First-principles data

Formula & Symmetry & Case & measured & Method & Remark & Result \\
\hline
ordered Sr0.5Ca0.5H2 & #26 & (010) facet, slab thickness = 6.9 Å & - & GGA-PBEsol & - & distance between the top and bottom atomic planes of the slab 5.406 Å; min. internuclear distance 2.257 Å \\
AsLiN4NaP & #82 & O_i[0], 32-atom cell, μ_i = μ_i(pure element) & - & GGA-PBEsol & - & formation energy E_f 0.72 eV \\
D023 ZrAl3 & I4/mmm & - & volume = 17.34 Å³/atom (diffraction) & SevenNet-l3i5 (machine-learned potential) & - & V/N 17.5 Å³ per atom \\
NZr & #63 & V_N[0], in-plane strain: +2.25% biaxial, plane: (10-10), cell size: 32 atoms, μ_Zr at the Zr-rich limit & - & GGA-PBE & - & formation energy E_f -0.19 eV \\
AsGa5N2P2 & #160 & H_i[0], 40-atom cell, μ_i = μ_i(pure element) & - & LDA & - & formation energy E_f -0.02 eV \\
Al5P2As3 & R3m & Pb substituting for Al (site 2 of 5), 1 in 20 & - & GGA-PBEsol & - & unit cell dimension a 3.979 Å; lattice parameter c 48.80 Å; avg. dopant–NN distance (4 neighbors) 2.682 Å; per-atom volume change ΔV/V_0 1.589 % \\
CSi & #166 & (11-20) facet, slab thickness = 4.6 Å & CSi (hexagonal (listed as wurtzite), P63mc): work function = 4.4 eV & GGA-PBE & - & work function φ 4.37 eV \\
GaN & - & thin (001)-oriented layer, thickness of about 8 Å, with substitution of the outermost Ga by Ti & - & PW91 & - & work function φ 2.18 eV \\
NiAs-type CrSb & - & (11-20) facet, slab thickness = 7.9 Å & - & LDA & doubtful: it includes the strain energy of another functional's geometry & surface energy γ 1.37 J/m2 \\
GeMg2O6Ti & #146 & V_Mg[0] (site 2 of 2), 40-atom cell, μ_i = μ_i(pure element) & - & SevenNet-0+D3(BJ) (machine-learned potential) & - & formation energy E_f 8.49 eV \\
PbSe & Cmcm & sheet, 3 layers & PbSe (Fm-3m): electron affinity = 4.2 eV & GGA-PBE & - & CBM depth below vacuum 3.46 eV \\
Ir2MoRuSi8 & #10 & - & - & GGA-PBEsol & - & mass density 7.527 g/cm^3; mean nearest-neighbour distance 2.463 Å; unit cell dimension a 7.401 Å; b 3.361 Å; lattice parameter c 7.678 Å; conventional-cell β 111.4 ° \\
FePS3 & C2/m & sheet, 1 layer & FePS3 (layered van der Waals crystal, C2/m): work function = 4.9 eV ((001) face, UPS) & GGA-PBE & - & work function φ 5.18 eV \\
VNiSi & F-43m & (110) surface, 3.9 Å film & - & PET-OMat-S (machine-learned potential) & - & surface energy γ 2.05 J/m2 \\
ordered Cs0.5Rb0.5 & #11 & (010) facet, slab thickness = 12.6 Å & - & GGA-PBEsol & - & work function φ 2.18 eV \\
Cl2NbS2 & #12 & S_Cl[0], supercell size: 30 atoms & undoped Cl2NbS2 (C2/m): band gap = 1.89 eV (single crystal, 298 K, indirect, optical absorption) & HSE06@PBE & - & calculated widest band gap in the vicinity of the Fermi level 0.979 eV; calculated HOMO-LUMO gap 0.814 eV; total magnetization of the cell 0.999 Bohr magnetons; largest atomic spin magnetic moment 0.322 Bohr magnetons \\